First-principles data

When rhombohedral Al2AsSb [R3m, no. 160] is calculated with vdW-DF2, the orientationally averaged effective hole mass (harmonic average) is 0.209 m₀.
When monoclinic Tl2CaI4 [C2/m, no. 12] (P = 3 GPa) is calculated with r2SCAN, the static dielectric constant ε0 is 13.
As measured, unstrained MgTe (P63mc) has a volume of 33.00 Å³/atom (diffraction). When NiAs-type MgTe [P63/mmc] (+3% biaxial strain in the (11-20) plane) is calculated with AM05, the atomic volume is 27 Å^3/atom.
We ran PET-OMAD-S (machine-learned potential) on La2Se3 [Fddd] and found that its atomic volume is 34 Å^3/atom.
When orthorhombic Al3Rh2Ir [Cmmm, no. 65] is calculated with WC, the DOS near EF (about ±0.2 eV) is 0.331 states/eV per atom.
In the lab, CaTiO3 (Pnma) shows a volume of 11.17 Å³/atom (298 K, diffraction). When rhombohedral calcium titanium trioxide [R-3, no. 148] is calculated with HSE06, the atomic volume is 12 Å^3/atom.
When MnNiTe4 [P2/m] is calculated with r2SCAN+rVV10, the atomic volume is 24 Å^3/atom.
We ran HSE06 on AgTlSTe [I212121] and found that its calculated bandgap energy is 0.2 eV.
When tetragonal Al3P2As [I-4m2, no. 119] (under biaxial strain of +3% in the (001) plane) is calculated with HSE06, the calculated smallest direct gap is 2.420 eV.
When orthorhombic IrRuGeSi [Cmmm, no. 65] is calculated with HSE06, the calculated bandgap energy is 0.0 eV.
When AlB2N3 [Cmc21] (at 8 GPa) is calculated with G0W0+BSE, the binding energy of the first direct exciton is 0.498 eV and the n at 589 nm including e–h interaction is 2.145.
When monoclinic InCsBr2 [C2/c, no. 15] is calculated with LDA (remark: doubtful: it relaxed to a cell whose proportions differ from the given one's by over 8%), the formation enthalpy is -1.4 eV per atom.